According to DFT (r2SCAN), PtPd2NiSi4 in Pm (-2.4% biaxial strain in the (001) plane) has a density of states within about 0.2 eV of the Fermi level of 0.288 states/eV per atom. At the DFT (PBE) level, MgO$_{3}$Zn$_{2}$ in P3m1, trigonal (+0.75% biaxial strain in the (0001) plane) shows a lowest optical phonon at the zone centre (negative if imaginary) of 77.75 cm⁻¹. At the DFT (PBEsol) level, perovskite NO$_{2}$SrTa in I4/mcm, tetragonal (+4.5% biaxial strain in the (100) plane) shows a mean electron effective mass of 0.45 m_e. According to MACE-MPA-0 (machine-learned potential), ScP in P63mc (on the lattice of InP) has a shear modulus (Hill average) of 16.04 GPa, a Young's modulus (Hill average) of 44.24 GPa, an elastic constant C11 of 98.07 GPa, an elastic constant C12 of 56.52 GPa, an elastic constant C13 of 54.22 GPa and an elastic constant C33 of 57.23 GPa. According to DFT (PBE), AlGa$_{2}$InSb$_{4}$ in Pmm2, orthorhombic (+4.5% uniaxial strain along [010]) has a longest distance from Ga to its first shell of neighbours of 2.766 Å and a mean transverse strain of -1.174 %. At the DFT (LDA) level, Pb8C7Ge in P3m1 shows a density of states within about 0.4 eV of the Fermi level of 0.225 states/eV per atom. At the DFT (r2SCAN) level, Ca$_{2}$FeNbO$_{6}$ in P4/mmm, tetragonal shows a net magnetic moment of 0.47 μB/atom. At the DFT (r2SCAN) level, Sr2OSe in R-3m (on the lattice of Sr2OTe) shows a mean electron effective mass of 0.31 m_e. According to PET-OMat-S (machine-learned potential), La$_{2}$O$_{7}$TaY in Cmmm, orthorhombic (at 5 GPa) has a volume of 14.4 Å³/atom. At the DFT (LDA) level, NTi shows a density of states within about 0.2 eV of the Fermi level of 0.406 states/eV per atom and a mean Fermi velocity of 7.268 10⁵ m/s. According to DFT (PBEsol), PdTi$_{2}$Zn in P4/mmm, tetragonal (-1% biaxial strain in the (001) plane) has a lowest optical phonon at the zone centre (negative if imaginary) of 110.6 cm⁻¹. At the DFT (r2SCAN) level, tetradymite-type Sb2SeTe2 in R-3m (remark: doubtful: the gap is so narrow that the bands may be crossed or inverted) shows a calculated smallest direct gap of 0.032 eV. In the lab, it shows a band gap of 0.34 eV (296 K, optical transmission). At the DFT (PBE) level, BaO$_{6}$PbRuZr in P4mm, tetragonal shows a net magnetic moment of 0.22 μB/atom. At the PBE+U level, Eu3GeSi in Cmmm shows a lattice constant a of 11.28 Å, a lattice constant b of 11.34 Å and a lattice constant c of 4.719 Å. According to DFT (PBEsol), Al$_{5}$GaV$_{6}$ in C2/m, monoclinic has a density of 5.127 g/cm³, a mean distance to the nearest neighbour of 2.624 Å, a lattice constant a of 7.022 Å, a lattice constant b of 8.037 Å, a lattice constant c of 6.115 Å and a β of the conventional cell of 106.7 °. According to DFT (PBE), MnRe$_{11}$Si$_{4}$ in Amm2, orthorhombic has a net magnetic moment of 0.12 μB/atom. According to RPBE, As$_{3}$Ga$_{2}$In in I-4m2, tetragonal (-1.6% biaxial strain in the (001) plane) has a lowest optical phonon at the zone centre (negative if imaginary) of 56.37 cm⁻¹. According to DFT (PBEsol), GeHf$_{3}$O$_{8}$ in Cmmm, orthorhombic (at 12 GPa) (remark: doubtful) has a hole mass (harmonic mean over directions) of 0.824 m_e. According to DFT (r2SCAN), NNbSiV in R3m, rhombohedral (at 4.5 GPa) has a lattice constant a of 2.954 Å, a lattice constant c of 19.47 Å, a density of 6.297 g/cm³, a mean distance to the nearest neighbour of 2.183 Å, a shortest distance from V to its first shell of neighbours of 1.964 Å and a longest distance from V to its first shell of neighbours of 1.964 Å. According to Stillinger-Weber (force field), a 2D form of MoTe$_{4}$W (+1.2% biaxial strain in its plane) has an energy relative to the unstrained cell of 3.403 meV/atom and a mean in-plane stress, positive in tension of 1.202 N/m. According to SevenNet-l3i5+D3(BJ) (machine-learned potential), GeNa$_{2}$O$_{2}$ in P2$_{1}$2$_{1}$2$_{1}$, orthorhombic (remark: without LO-TO splitting) has a highest zone-center phonon frequency of 675 cm-1. According to HSE06@PBE, Li$_{7}$O$_{6}$Ta in R3, rhombohedral has a calculated band gap of 6.40 eV. According to DFT (PBEsol), KLaHfNbO6 in F-43m has a volume of 13.3 Å³/atom. At the DFT (PBE) level, trigonal Se in P3$_{2}$21, trigonal shows a shear modulus (Hill average) of 6.97 GPa, a Young's modulus (Hill average) of 17.02 GPa, an elastic constant C11 of 8.52 GPa, an elastic constant C12 of 2.85 GPa and an elastic constant C13 of 9.85 GPa. When it is measured, the shear modulus is 9 GPa, the Young's modulus is 23.4 GPa (trigonal, isotropic value calculated from elastic data), the C11 is 18.7 GPa (hexagonal, single crystal, 300 K), the C12 is 6.6 GPa (single crystal) and the C13 is 26.2 GPa (hexagonal, single crystal, 300 K).